Formula & Space group & System & Method & Remark & Result & experiment \\
\hline
rhombohedral In2GaAl2N5 (indium gallium aluminum nitride) & R3m & - & PET-OMAD-S+D3(BJ) (machine-learned potential) & - & second-order elastic constant C44 61.80 GPa & - \\
orthorhombic perovskite BaPbO3 & - & ε_biax = +1.6% in the (001) plane & GGA-PBE & - & largest O–ligand distance in the first coordination shell 2.244 Å; ε_⊥ (normal to the (001) plane) -1.116 % & - \\
rhombohedral TlBiS2 (thallium bismuth sulfide) & R-3m & uniaxial strain ε = -2.4% along [11-20] & GGA-PBEsol & - & unit-cell parameter a 4.079 Å; lattice parameter c 21.92 Å; density ρ 7.649 g/cm^3; average nearest-neighbor distance ⟨d_NN⟩ 2.894 Å; shortest Bi–neighbor distance in the first coordination shell 2.818 Å; largest Bi–ligand distance in the first coordination shell 2.832 Å & unstrained TlBiS2 (R-3m): a = 4.104, c = 21.872 Å (295 K, diffraction) \\
Ge5C3 & P3m1 & - & vdW-DF-cx & - & average DOS within approximately ±0.2 eV of the Fermi level 0.194 states/eV per atom & - \\
monoclinic In2GaAlO6 (indium gallium aluminum oxide) & Cm & ε_biax = +2% in the (001) plane & SevenNet-0 (machine-learned potential) & - & elastic strain energy 5.598 meV per atom; direction-averaged in-plane stress σ_ip (positive for tension) 3.774 GPa & - \\
tetragonal Zn3S2Se & I-4m2 & ε_biax = -1% in the (001) plane & GLLB-SC & - & m_e* 0.17 m_e & - \\
rhombohedral TiSiC2 & R3m & - & GGA-PBEsol & without LO-TO splitting & maximum zone-center phonon frequency (no LO-TO splitting) 754 cm-1 & - \\
monoclinic Cd3ZnSe4 (cadmium zinc selenide) & Pm & uniaxial strain ε = +2.4% along [100] & PBEsol+D3(BJ) & - & calculated E_gap 0.44 eV & - \\
β-cristobalite SiO2 & I-42d & - & PBE+D3(BJ) & - & average volume per atom 14.7 Å^3/atom & SiO2 (P3221): volume = 12.58 Å³/atom (298 K, diffraction) \\
calcite-type GaBO3 & R-3c & +3% biaxial strain in the (10-10) plane, other dimensions held & LDA & doubtful & orientationally averaged effective hole mass (harmonic average) 1.678 m_e & - \\
InGa2AlO6 & R3 & - & GGA-PBEsol & - & unit-cell parameter a 5.069 Å; lattice parameter c 13.59 Å; density ρ 6.215 g/cm^3; average nearest-neighbor distance ⟨d_NN⟩ 1.932 Å; shortest Ga–neighbor distance in the first coordination shell 1.944 Å; largest Ga–ligand distance in the first coordination shell 2.104 Å & - \\
tetragonal YCo2Si2 (yttrium cobalt silicide) & I4/mmm & - & GGA-PBEsol & - & average DOS within approximately ±0.2 eV of the Fermi level 0.560 states/eV per atom & - \\